First-principles data

YGa2 (I41/amd) | r2SCAN | formation energy -0.8 eV per atom [experiment: YGa2 (P6/mmm): formation enthalpy -204.3 kJ/mol (powder, high-temperature direct synthesis calorimetry)]
NpAsTe (I4/mmm) | r2SCAN+rVV10 | largest atomic moment 3.62 μB | magnetisation 0.00 T | size of the spin polarisation at Fermi level 0.0 % | lead of parallel spins over the best other order -5 meV per magnetic atom
EuVHO2 (P4/mmm) | r2SCAN | computed band gap 0.0 eV
KLiSe (P4/nmm) | r2SCAN | density 2.84 g/cm³ | energy above competing phases -48 meV/atom | cohesive energy 3.07 eV/atom
AlP (Cmc21) | r2SCAN | computed band gap 2.5 eV [experiment: AlP (F-43m): band gap 2.45 eV (300 K)]
strontium nitride iodide (R3̄m) | r2SCAN | shear modulus 28.1 GPa | Young's modulus 70 GPa
Li2La2Sb3As (I4mm) | PBE | formation energy -0.9 eV per atom
Sc₂Mg₅Pt₅Sn₃ (C2) | PBE | net magnetic moment 0.0 μB per atom
Ac₂Pt₂Bi (P4/mbm) | PBE | volume 28 Å³ per atom
LaLuAg₂Au₂ (Imm2) | r2SCAN | bulk modulus 82 GPa
BaCrRuH₆ (Cc) | r2SCAN | volume 11 Å³ per atom
Ti₆RuCu₃ (P4mm) | r2SCAN+rVV10 | volume 15 Å³ per atom
ZnSnF6 (R-3) | r2SCAN+U | net magnetic moment 0.0 μB per atom
CrMn₂FeP₄ (Cc) | r2SCAN | energy above competing phases 32 meV/atom | states at Fermi level 0.27 per eV per atom
Li₅NCl₂ (Immm) | r2SCAN | density 1.62 g/cm³ | energy above competing phases 6 meV/atom | cohesive energy 3.18 eV/atom
Fe₂CrO₃F₃ (P1̄) | BEEF-vdW | computed band gap 0.6 eV